Computed values

r2SCAN+D4 gives a neutral missing Zn atom (VZn) in trigonal SrZn2F6 [#162] (calculated in a cell of 27 atoms) a computed widest gap near the Fermi level of 5.806 eV and a computed gap between filled and empty levels of 0.000 eV.

HSEsol+SOC gives monoclinic ZrNbO4 [#12] a computed widest gap near the Fermi level of 2.807 eV.

DFT (r2SCAN) gives Al3P2As [Cmc21] a computed widest gap near the Fermi level of 2.163 eV and a computed gap between filled and empty levels of 2.163 eV.

DFT (r2SCAN) gives Ti substituting for Bi (TiBi) in triclinic BaCuBiTe3 [#2] (1 out of 6) a computed widest gap near the Fermi level of 0.635 eV and a computed gap between filled and empty levels of 0.635 eV.

DD-PBE0 predicts that Sc substituting for Ti (ScTi) (site 1 of 2) in hexagonal BTO [#194] (1 out of 6) (remark: doubtful: the cell's symmetry or starting geometry may have kept it from a lower structure) has a computed widest gap near the Fermi level of 3.012 eV and a computed gap between filled and empty levels of 0.000 eV. Experiment gives undoped BaTiO3 (tetragonal, P4mm) a band gap of 3.3 eV.

DD-r2SCANH gives rhombohedral ZrNb3O6 [#148] a computed widest gap near the Fermi level of 2.279 eV and a computed gap between filled and empty levels of 2.279 eV.

hybrid DFT (HSE06) gives Ir substituting for vanadium (Ir(V)) in zircon-type yttrium orthovanadate (x_Ir = 25%) a computed widest gap near the Fermi level of 1.939 eV and a computed gap between filled and empty levels of 1.939 eV. In the lab, undoped YVO4 (I41/amd) shows a band gap of 3.8 eV.

LC-ωPBE gives delafossite ScCuO2 [#166] a computed widest gap near the Fermi level of 8.766 eV and a computed gap between filled and empty levels of 8.766 eV. Measurements on it find an optical gap of 3.88 eV (3-layer polytype, powder, UV-vis absorption spectra).

hybrid DFT (HSE06) gives tetragonal Mg2AgGaTe4 [#121] a computed widest gap near the Fermi level of 2.119 eV and a computed gap between filled and empty levels of 2.119 eV.

hybrid DFT (HSE06) gives a neutral missing Zn atom (VZn) in orthorhombic CoZnSnO4 [#74] (calculated in a cell of 28 atoms) a computed widest gap near the Fermi level of 1.199 eV, a computed gap between filled and empty levels of 0.000 eV, a net spin moment of the cell of 12 μB and a largest spin moment on one atom of 2.940 μB.

Hartree-Fock gives Ti substituting for Gd (TiGd) in M-gadolinium tantalate (1 out of 4) (remark: doubtful) a computed widest gap near the Fermi level of 13.51 eV.

r2SCANh gives MgCu2SiSSe3 [Cm] a computed widest gap near the Fermi level of 2.144 eV and a computed gap between filled and empty levels of 2.144 eV.

hybrid DFT (HSE06) gives monoclinic Cs2HgI4 (cesium tetraiodomercurate) [#4] a computed widest gap near the Fermi level of 2.990 eV and a computed gap between filled and empty levels of 2.990 eV.

evGW0@r2SCAN predicts that a neutral missing Te atom (VTe) (site 1 of 3) in orthorhombic Cd6STe5 [#21] (calculated in a cell of 24 atoms) has a computed widest gap near the Fermi level of 1.808 eV and a computed gap between filled and empty levels of 1.808 eV.

r2SCANh gives a neutral missing O atom (VO) (site 3 of 3) in alpha-BiSeO3Cl (calculated in a cell of 24 atoms) a computed widest gap near the Fermi level of 3.208 eV and a computed gap between filled and empty levels of 3.208 eV.

hybrid DFT (HSE06) predicts that monoclinic LaY3Sc4O12 [#6] has a computed widest gap near the Fermi level of 6.184 eV and a computed gap between filled and empty levels of 6.184 eV.

HSE06+D3(BJ) gives monoclinic CuH6N2Br [#15] a computed widest gap near the Fermi level of 3.534 eV and a computed gap between filled and empty levels of 3.534 eV.

r2SCAN50 gives Se substituting for S (SeS) in trigonal Ba2SH2 [#164] (1 out of 6) a computed widest gap near the Fermi level of 5.334 eV and a computed gap between filled and empty levels of 5.334 eV.

DD-RSH-CAM gives Bi substituting for S (BiS) (next to 1 S) in monoclinic BaPd2S4 [#11] (1 out of 16) (remark: doubtful: the run may have ended in a false, metastable or unconverged electronic or spin state) a computed widest gap near the Fermi level of 0.482 eV, a computed gap between filled and empty levels of 0.000 eV and a largest spin moment on one atom of 0.294 μB.

r2SCAN+D3(BJ)-ATM predicts that tetragonal CdAs2 (cadmium diarsenide) [#98] has a computed widest gap near the Fermi level of 0.629 eV and a computed gap between filled and empty levels of 0.629 eV. When it is measured, the band gap is 1.0 eV (298 K).

hybrid DFT (HSE06) gives Sn substituting for Si (SnSi) in tetragonal Ge9Si [#82] (1 out of 4) a computed widest gap near the Fermi level of 0.788 eV and a computed gap between filled and empty levels of 0.788 eV.

DFT (PBEsol) predicts that rhombohedral Ga3Al4P6As [#160] has a computed widest gap near the Fermi level of 1.022 eV and a computed gap between filled and empty levels of 1.022 eV.

hybrid DFT (HSE06) gives La substituting for Ba in BaHfS3 [R-3c] (1 in 6) a computed widest gap near the Fermi level of 1.980 eV and a computed gap between filled and empty levels of 0.000 eV.

PBE0 predicts that monoclinic In4Al3Sb7 [#8] has a computed widest gap near the Fermi level of 1.481 eV and a computed gap between filled and empty levels of 1.481 eV.

r2SCAN+D3(BJ) gives neutral Zn on the Mg site (ZnMg) (site 3 of 3) in trigonal Mg3Zn5S5Se3 [#156] (calculated in a cell of 48 atoms) a computed widest gap near the Fermi level of 2.131 eV and a computed gap between filled and empty levels of 2.131 eV.

hybrid DFT (HSE06) predicts that a neutral missing Ga atom (VGa) (site 4 of 6) in rhombohedral InGa6As7 [#160] (calculated in a cell of 42 atoms) (remark: doubtful: a hybrid seldom loses a moment, so this one has probably kept a false state from its start) has a computed widest gap near the Fermi level of 0.336 eV, a computed gap between filled and empty levels of 0.000 eV, a net spin moment of the cell of 0.003 μB and a largest spin moment on one atom of 0.024 μB.

HSE06+D3(BJ) gives In substituting for Al in Ca2Al2Se5 [P-3m1] (1 in 8) a computed widest gap near the Fermi level of 1.577 eV and a computed gap between filled and empty levels of 1.577 eV.

DFT (r2SCAN) predicts that Hg substituting for Ga (HgGa) (next to 1 As and 3 P) in hexagonal Ga3P2As [#186] (1 out of 24) (remark: doubtful: the moment doesn't fit the electron count, so bands are partly filled on this k-mesh) has a computed widest gap near the Fermi level of 1.154 eV and a computed gap between filled and empty levels of 0.000 eV.

hybrid DFT (HSE06) predicts that monoclinic Mg3Cd4S6Se [#8] has a computed widest gap near the Fermi level of 2.570 eV and a computed gap between filled and empty levels of 2.570 eV.

DFT (PBEsol) predicts that Li2CrF6 [P42/mnm] has a computed widest gap near the Fermi level of 2.029 eV and a computed gap between filled and empty levels of 0.000 eV.

DFT (r2SCAN) predicts that Ta substituting for Ti (TaTi) in monoclinic Fe2TiO5 (ferric titanate) [#15] (1 out of 4) has a computed widest gap near the Fermi level of 1.534 eV and a computed gap between filled and empty levels of 0.000 eV. As measured, undoped Fe2TiO5 (Cmcm) has a band gap of 2.2 eV.

HSE06+D3(BJ) predicts that Ti substituting for Ga (TiGa) in rhombohedral GaS (gallium(II) sulfide) [#166] (x_Ti = 7.14%) (remark: doubtful) has a computed widest gap near the Fermi level of 1.899 eV. Experimentally, GaS (3-layer polytype, R-3m) has a band gap of 2.55 eV (film, room-temperature photoluminescence).